Simulation summary

Crystal, Symmetry, Case, Functional, Result, measured
B2 H4 O4, P2₁/c, based on the r²SCAN-rVV10 crystal structure, diffusion Monte Carlo, cohesive energy (Ec) 4.72 eV per atom, -
B1 HfC, -, -, PBE+D3, elastic stiffness coefficient c33 533 GPa; elastic stiffness coefficient c44 175 GPa; elastic stiffness coefficient c66 175 GPa, C44 = 180 GPa
wolframite InTaO₄, P2/c, -, revTPSS, elastic stiffness coefficient c33 289 GPa; elastic stiffness coefficient c44 71.4 GPa; elastic stiffness coefficient c66 72.0 GPa, -
chalcopyrite AgAlSe₂, -, -, LAK, cell volume per atom 25.8 Å³ per atom, volume = 23.83 Å³/atom (diffraction)
monoclinic NaNiO₂, -, -, MS2, magnetic moment per atom 0.25 μ_B/atom, -
η-Ti₄Ni₂O, -, -, revTPSS, cell volume per atom 12.6 Å³ per atom, volume = 12.98 Å³/atom (diffraction)
Cu1 Nb3 O8, P2₁/c, -, optB88-vdW, ΔEf -2.60 eV per atom, -
α-SnSe, Pnma, -, MS2, bulk modulus B 34 GPa, "bulk modulus = 31.1 GPa (alpha-SnSe, GeS type, orthorhombic Pnma, synchrotron powder XRD in DAC)"
rock-salt ThN, Fm3̄m, -, "PET-MAD (a learned potential that was trained on r²SCAN), at its own relaxed structure and not DFT's", cell volume per atom 16.8 Å³ per atom, volume = 17.07 Å³/atom (diffraction)
3R-CuGaO₂, -, -, DFT (LDA), cell volume per atom 10.5 Å³ per atom, volume = 11.32 Å³/atom (diffraction)
Y3Sc2Al3O12, Ia-3d, -, DFT-PBE, "calculated smallest direct band-gap energy Eg,dir 4.35 eV", "band gap = 6.0 eV (garnet, 298 K)"
Bi2Ga4O9, Pbam, -, r²SCAN+D3, bulk modulus B 107 GPa, bulk modulus = 102 GPa (synchrotron powder XRD in diamond anvil cell)
scheelite LiGdF₄, -, -, PBE+D3, ion-clamped dielectric constant 2.44, -
cubic perovskite KMnF₃, -, -, vdW-DF-cx, ΔEf -2.62 eV per atom, -
Nb₂SnC MAX phase, -, -, SCAN, shear modulus (isotropic average) 84.9 GPa; E_iso 219 GPa; Poisson coefficient ν in the isotropic approximation 0.289; elastic stiffness coefficient c11 263 GPa; elastic stiffness coefficient c12 105 GPa; elastic stiffness coefficient c13 140 GPa, Young's modulus = 216 GPa (211 MAX phase)
Ba3 Cl1 In1 S4, I4/mcm, -, PBE0, calculated band-gap energy 4.61 eV, -